DFT results

Compound	Symmetry	System	Functional	Remark	Result	experimental value
MgCsCl3	P63/mmc, hexagonal	-	r2SCAN+rVV10	-	shear modulus 10 GPa; Young's modulus 26 GPa	-
(0 0 1) GaFe4Mn surface	P-1, triclinic	-	r²SCAN	-	surface energy 2.0 J/m2	-
As4S4	C2/c, monoclinic	-	r2SCAN+D4	-	bulk modulus 12 GPa	bulk modulus 10.9 GPa (single crystal, high-pressure single-crystal X-ray diffraction)
Zr3Co	Cmcm	-	r²SCAN	-	density 6.93 g/cm³; energy above competing phases 24 meV/atom; cohesive energy 5.58 eV/atom; states at Fermi level 0.99 per eV per atom	density 7.07 g/cm³ (PuBr3 (BRe3) type)
CsCu2I3	Cmcm	-	HSE	-	theoretical band gap 3.2 eV	-
V2MgO2F6	P1, triclinic	-	derived from the RPA on the spins' coupling (on r2SCAN+U's orbitals)	too small to rank the orders	lead of the best antiparallel order over parallel spins by the RPA 0.1 meV per magnetic atom	-
Pt2Y	Imma, orthorhombic	-	r²SCAN	-	density 13.25 g/cm³; cohesive energy 6.25 eV/atom; states at Fermi level 0.49 per eV per atom	-
CuTi2Si4	Cmcm, orthorhombic	-	r²SCAN	-	shear modulus 109 GPa; Young's modulus 259 GPa	-
Bi2Ra3O6	I4/mmm, tetragonal	-	r²SCAN	-	bulk modulus 73 GPa	-
(1 2 1) Cd5Au2Ca surface	Immm, orthorhombic	-	GGA-PBEsol	-	work function 3.9 eV	-
PtRb2As2	Cmcm, orthorhombic	-	r²SCAN	-	density 5.53 g/cm³; energy above competing phases 6 meV/atom; cohesive energy 3.20 eV/atom	-
(0 0 1) Co2Sm3Ge3 surface	Cmcm, orthorhombic	no spin	GGA-PBEsol	-	surface energy 1.1 J/m2	-
HgMgSe2	Pmn21, orthorhombic	-	r2SCAN+rVV10	-	volume 27 Å³/atom	-
(1 1 6) AlGaInSb3 surface	Imm2, orthorhombic	-	r2SCAN+rVV10	-	surface energy 0.7 J/m2	-
ZrSr6O8	Fm-3m, cubic	-	r²SCAN	-	bulk modulus 93 GPa	-
Cu3GaS4	I-42m	-	r²SCAN	-	formation energy -0.5 eV/atom	-
Si2ON2	Cmc21, orthorhombic	-	AFQMC on cohesion (with the RPA's size correction)	-	cohesive energy by AFQMC 6.235 eV per atom; share of the cohesive energy that comes from correlation 34 %	-
(1 0 0) NdP5 surface	P21/m, monoclinic	-	r²SCAN	-	surface energy 0.7 J/m2	-
(2 0 1) SnCo surface	P213, cubic	-	r²SCAN	-	surface energy 0.9 J/m2	-
Ga16Fe3Sc4	P4/mmm, tetragonal	-	r²SCAN	-	volume 16 Å³/atom	-
AuRbO2	Cmcm, orthorhombic	-	r²SCAN	-	volume 22 Å³/atom	volume 20.89 Å³/atom (diffraction)
V3Sc2O8	C2/m, monoclinic	-	r²SCAN	-	volume 11 Å³/atom	-
C4H6O3N2	P212121	-	r2SCAN+D4	-	lowest optical vibration at Γ 53 cm⁻¹; highest vibration at Γ, with the longitudinal shift 3208 cm⁻¹	-
MgNi2O3	Immm	-	r²SCAN	-	density 5.75 g/cm³; energy above competing phases 9 meV/atom	-